{"formula": "Ac2HgO2", "sg": "I4/mmm", "xc": "DFT (r2SCAN)", "volume [Å³/atom]": 24.9}
{"formula": "Ca6CdMnO8", "sg": "P4/mmm, tetragonal", "xc": "r²SCAN+U", "maximum magnetic moment on an individual atom [μ_B]": 4.28, "spontaneous magnetization [T]": 0.00, "energy of the lowest non-ferromagnetic order relative to the ferromagnetic state [meV per magnetic atom]": -20}
{"formula": "Sc3MgIn", "sg": "Cmcm, orthorhombic", "xc": "DFT (r2SCAN)", "remark": "the magnetic order is undecided", "maximum magnetic moment on an individual atom [μ_B]": 0.40, "spontaneous magnetization [T]": 0.08, "magnitude of the spin polarisation P at the Fermi energy [%]": 6}
{"formula": "ZnIn2SnO6", "sg": "R3, rhombohedral", "xc": "DFT (r2SCAN)", "ρ [g/cm^3]": 7.03, "signed distance to the hull of all other phases (positive above) [meV per atom]": 41, "energy of cohesion [eV per atom]": 4.43}
{"formula": "CaAuP", "sg": "P63/mmc", "measured": "volume 20.47 Å³/atom (diffraction)", "xc": "DFT (r2SCAN)", "volume [Å³/atom]": 20.9}
{"formula": "Cu2TeSe3", "sg": "Cc", "xc": "Boltzmann equation in r²SCAN", "r2SCAN BTE coherent share of κ_lat at 300 K [%]": 18.56, "max/min LTC anisotropy at 300 K (DFT-r2SCAN + BTE)": 1.37, "worst-direction phonon thermal conductivity kph at 300 K (Boltzmann transport, r2SCAN) [W/(m K)]": 0.82, "average relative linewidth ⟨Γ/ω⟩ at 300 K from the r2SCAN phonon Boltzmann equation [%]": 7.95, "average κL at 300 K (BTE, r2SCAN) [W/(m K)]": 0.92}
{"formula": "Na3P", "sg": "P63/mmc", "measured": "formation enthalpy -32 kcal/mol (Na3As type)", "xc": "HSE06+D3", "heat of formation [eV per atom]": -0.47}
{"formula": "Pb3Zn3V2TeO14", "sg": "P321, trigonal", "xc": "r²SCAN+rVV10", "magnetization M [μ_B/atom]": 0.00}
{"formula": "MnGaGe(100) surface", "sg": "P4/nmm, tetragonal", "xc": "DFT (r2SCAN)", "surface energy σ [J m-2]": 1.04}
{"formula": "LuMnGe2", "sg": "Cmmm, orthorhombic", "xc": "DFT (r2SCAN)", "heat of formation [eV per atom]": -0.55}
{"formula": "L12 Cu3Al", "sg": "Pm-3m, cubic", "xc": "phonons alone in r²SCAN, at 300 K", "electron mean free path at 300 K [nm]": 18.6, "phonon-limited electrical resistivity at 300 K (r2SCAN, including any spin-orbit correction) [μΩ·cm]": 3.99}
{"formula": "MgHgCd2Se4", "sg": "I-42m, tetragonal", "xc": "r²SCAN+rVV10", "ρ [g/cm^3]": 5.70, "signed distance to the hull of all other phases (positive above) [meV per atom]": 18, "energy of cohesion [eV per atom]": 2.78}